{"formula": "Ag2Au4Ga3Al3O12", "sg": "Pc, monoclinic", "xc": "HSE06 hybrid DFT", "calculated band gap [eV]": 2.37}
{"formula": "Ta-Co-Au compound Ta3Co2Au2", "sg": "I4/mmm, tetragonal", "xc": "r2SCAN meta-GGA", "calculated band gap [eV]": 0.00}
{"formula": "SrCaW2O8", "sg": "C2/m", "xc": "PBE0", "calculated band gap [eV]": 7.33}
{"formula": "LiCuSi2B12", "sg": "Cc", "xc": "HSE06 hybrid DFT", "calculated band gap [eV]": 2.17}
{"formula": "actinium osmium nitride (Ac2OsN3)", "sg": "Immm, orthorhombic", "xc": "r2SCAN+rVV10", "calculated band gap [eV]": 0.00}
{"formula": "manganotapiolite (manganese tantalate)", "xc": "HSE06 hybrid DFT", "calculated band gap [eV]": 3.27}
{"formula": "Ba2HgO3", "sg": "Imm2", "xc": "r2SCAN meta-GGA", "calculated band gap [eV]": 1.49}
{"formula": "ruthenium gallium arsenide (Ru2GaAs)", "sg": "P2_1, monoclinic", "xc": "HSE06 hybrid DFT", "calculated band gap [eV]": 0.48}
{"formula": "KAg2SbS4", "sg": "I-42m", "xc": "an optimally tuned hybrid with spin-orbit coupling", "calculated band gap [eV]": 1.85}
{"formula": "cesium magnesium chloride (Cs2MgCl4)", "sg": "I4/mmm, tetragonal", "xc": "HSE06 hybrid DFT", "calculated band gap [eV]": 6.35}
{"formula": "indium aluminum phosphide (InAlP2)", "sg": "Pmn2_1, orthorhombic", "xc": "HSE06 hybrid DFT", "calculated band gap [eV]": 2.25, "measured": "Al0.5In0.5P (alloy, F-43m): smallest direct gap 2.61 eV (film, 6e+17 carriers per cm³, p-type cladding layer in laser structure, photoreflectance)"}
{"formula": "MgB12C2", "sg": "C2/c, monoclinic", "xc": "r2SCAN meta-GGA", "calculated band gap [eV]": 2.67}
{"formula": "AgSb2O6", "sg": "Imma, orthorhombic", "xc": "r2SCAN meta-GGA", "calculated band gap [eV]": 0.00}
{"formula": "cadmium zinc selenide (Cd2ZnSe3)", "sg": "Imm2, orthorhombic", "xc": "HSE06 hybrid DFT", "calculated band gap [eV]": 1.71, "measured": "Cd2ZnSe3 (alloy, P63mc): band gap 1.99 eV (295 K, photoluminescence)"}
{"formula": "CaMg7Si8As16", "sg": "P1, triclinic", "xc": "HSE06 hybrid DFT", "calculated band gap [eV]": 2.13}
{"formula": "Ac2MgHfO6", "sg": "R-3", "xc": "PBE0", "calculated band gap [eV]": 7.08}
{"formula": "Ca10(AsO4)6(O2)", "sg": "P-3, trigonal", "case": "start: r²SCAN", "xc": "GW (G₀W₀@r2SCAN)", "calculated band gap [eV]": 5.75}
{"formula": "Ca46Sc3Al17", "sg": "P1", "xc": "r2SCAN meta-GGA", "calculated band gap [eV]": 0.00}
{"formula": "barium cadmium oxide (BaCdO2)", "sg": "Pnma, orthorhombic", "xc": "r2SCAN meta-GGA", "calculated band gap [eV]": 1.47}
{"formula": "Bi25RuO40", "sg": "R3", "xc": "HSE06 hybrid DFT", "calculated band gap [eV]": 2.52}
{"formula": "Be2Al3PN6", "sg": "P31m, trigonal", "xc": "HSE06 hybrid DFT", "calculated band gap [eV]": 6.02}
{"formula": "Nb6SiSb", "sg": "Pm-3", "xc": "r2SCAN meta-GGA", "calculated band gap [eV]": 0.00}
{"formula": "Li2Cu2HgZnSn2S8", "sg": "P-4, tetragonal", "xc": "r2SCAN meta-GGA", "calculated band gap [eV]": 0.99}
{"formula": "Mn5Ge4O18", "sg": "C2/m, monoclinic", "xc": "HSE06 hybrid DFT", "calculated band gap [eV]": 3.51}